{"compound": "TmZrSb", "space_group": "I4/mmm", "system": "+3.6% uniaxial strain along [110]", "method": "DFT (PBEsol)", "mean transverse strain [%]": -0.518}
{"compound": "RbSrLaTeO6", "space_group": "F-43m", "system": "at 1.5 GPa", "method": "DFT (PBE)", "remark": "doubtful", "hole mass (harmonic mean over directions) [m_e]": 1.957}
{"compound": "K3VF7", "space_group": "P4/mbm", "method": "PBE+U", "largest spin moment on one atom [μB]": 0.980}
{"compound": "KLiNb2Se4", "space_group": "P-3m1", "method": "SevenNet-0 (machine-learned potential)", "remark": "without LO-TO splitting", "top optical phonon [cm⁻¹]": 276}
{"compound": "InGaN2", "space_group": "P3m1", "system": "50% unlike-species pairs, P3m1 ordering", "method": "PET-OMat-S (machine-learned potential)", "volume [Å³ per atom]": 14}
{"compound": "Ta3VC4", "space_group": "Pmmm", "method": "r2SCAN meta-GGA", "energy of formation [eV per atom]": -0.7}
{"compound": "AlTaO4", "space_group": "C2/m", "system": "-1.5% uniaxial strain parallel to [010]", "method": "r2SCAN meta-GGA", "lattice constant a [Å]": 12.21, "lattice constant b [Å]": 3.725, "lattice constant c [Å]": 6.483, "density [g/cm³]": 6.436, "mean distance to the nearest neighbour [Å]": 1.858, "shortest distance from Ta to its first shell of neighbours [Å]": 1.811, "experiment": "AlTaO4 (C2/m): a = 12.135, b = 3.776, c = 6.449 Å (database entry for the structure in Z. Anorg. Allg. Chem. 596, on the paper's own axes); unstrained AlTaO4 (alumotantite, Pbcn): density 7.47 g/cm³"}
{"compound": "NbGa2", "space_group": "P6/mmm", "method": "DFT (PBEsol)", "density of states within about 0.2 eV of the Fermi level [states/eV per atom]": 0.509, "mean Fermi velocity [10⁵ m/s]": 4.558}
{"compound": "Cs4ZnCl6", "space_group": "Im-3m", "method": "PET-MAD-S 1.6 (machine-learned potential)", "bulk modulus [GPa]": 13}
{"compound": "Cr3Pt", "space_group": "P63/mmc", "method": "AM05", "density of states within about 0.2 eV of the Fermi level [states/eV per atom]": 1.052}
{"compound": "WMo3Se8", "space_group": "Imm2", "system": "+1.6% equibiaxial strain in (010), other strain components zero", "method": "GFN1-xTB (tight binding)", "remark": "doubtful", "hole mass (harmonic mean over directions) [m_e]": 1.692}
{"compound": "Mg3VN3", "space_group": "Cmcm", "method": "DFT (PBEsol)", "density [g/cm³]": 3.332, "mean distance to the nearest neighbour [Å]": 1.951, "lattice constant a [Å]": 7.739, "lattice constant b [Å]": 9.617, "lattice constant c [Å]": 4.443, "mean distance from the Mg site to its 5 nearest neighbours [Å]": 2.276}
{"compound": "LaBiSc2O6", "space_group": "I-42m", "method": "DFT (PBE)", "energy of formation [eV per atom]": -2.8}
{"compound": "Be3MgO4", "space_group": "Pm", "method": "GW (G0W0 from PBE)", "calculated smallest direct gap [eV]": 8.213}
{"compound": "Hf5ZrN6", "space_group": "P4/mmm", "method": "SCAN", "density of states within about 0.4 eV of the Fermi level [states/eV per atom]": 0.288}
{"compound": "Hf2ZrO6", "space_group": "Immm", "method": "mBJ", "calculated smallest direct gap [eV]": 4.862}
{"compound": "FeCoGa2", "space_group": "P4/mmm", "system": "-3.6% uniaxial strain parallel to [110]", "method": "MACE-MPA-0 (machine-learned potential)", "energy relative to the unstrained cell [meV/atom]": 7.175, "uniaxial stress, positive in tension [GPa]": -4.568}
{"compound": "Cu2ZrWO6", "space_group": "R-3", "method": "DFT (PBEsol)", "calculated band gap [eV]": 0.5}
{"compound": "CdHgS2", "space_group": "P-4m2", "method": "r2SCAN meta-GGA", "hole mass (harmonic mean over directions) [m_e]": 0.192}
{"compound": "Li2SO", "space_group": "P6_3mc", "method": "MACE-MPA-0 (machine-learned potential)", "volume [Å³ per atom]": 13}
{"compound": "HfTi2VO8", "space_group": "Cm", "system": "+1.5% biaxial strain in the (001) plane", "method": "DFT (PBE)", "net moment [μB per atom]": 0.1}
{"compound": "Cs2NaF3", "space_group": "P-3m1", "method": "DFT (PBEsol)", "lowest optical phonon at the zone centre (negative if imaginary) [cm⁻¹]": 44.48, "mean electronic relative permittivity": 2.376}
{"compound": "tetragonal perovskite BaTiO3", "system": "-0.5% equibiaxial strain in (001)", "method": "PBEsol+U", "calculated smallest direct gap [eV]": 2.353, "experiment": "unstrained BaTiO3 (tetragonal, P4mm): smallest direct gap 3.13 eV (single crystal, 298 K, from k^2 extrapolation, optical absorption edge)"}
{"compound": "W3SO12", "space_group": "Pmmm", "method": "DFT (PBEsol)", "remark": "doubtful: it includes the strain energy of another functional's geometry", "energy of formation [eV per atom]": -1.6}
{"compound": "InVTe4", "space_group": "P-6m2", "system": "AFM stacking of FM (0001) layers", "method": "PBE+D3(BJ)", "density [g/cm³]": 7.085, "mean distance to the nearest neighbour [Å]": 2.870}
{"compound": "SnSiO4", "space_group": "Fmmm", "system": "constrained to the GeSiO4 lattice", "method": "DFT (PBEsol)", "mean electron mass [electron masses]": 0.72}
{"compound": "Fe4Co2PtNi", "space_group": "Amm2", "system": "-3.6% [100] uniaxial strain, lateral dimensions fixed", "method": "DFT (PBEsol)", "remark": "doubtful", "energy relative to the unstrained cell [meV/atom]": 15.76}
{"compound": "NaCuCl2", "space_group": "P3m1", "method": "DFT (PBE)", "remark": "doubtful", "hole mass (harmonic mean over directions) [m_e]": 1.394}
{"compound": "Cs2HgSe", "space_group": "Fm-3m", "method": "DFT (PBEsol)", "mean electron mass [electron masses]": 0.28}
{"compound": "InGaSb2", "space_group": "P3m1", "method": "DFT-LDA", "energy of formation [eV per atom]": -0.1}
{"compound": "SrCaMoWO8", "space_group": "I-4", "system": "+2% equibiaxial strain in (001)", "method": "DFT (PBE)", "volume [Å³ per atom]": 15}
{"compound": "Ti2Ga", "space_group": "P63/mmc", "method": "MACE-MPA-0 (machine-learned potential)", "volume [Å³ per atom]": 16, "experiment": "volume 16.15 Å³/atom (diffraction)"}